First-principles data

AlGa₂P₃ in No. 156; GW (G₀W₀@PBE); calculated energy band gap 2.2 eV
rock-salt ScSb in Fm-3m; HSE06 hybrid DFT; calculated energy band gap 0.0 eV
strontium selenide (SrSe) in No. 225, in the unit cell of SrS; GW (G₀W₀@PBE); calculated energy band gap 3.1 eV [expt.: unstrained SrSe (Fm-3m): band gap 3.81 eV (single crystal, optical spectra)]
InBN₂ in No. 115, under biaxial strain of +1% in the (110) plane; GW (G₀W₀@PBE); calculated energy band gap 1.4 eV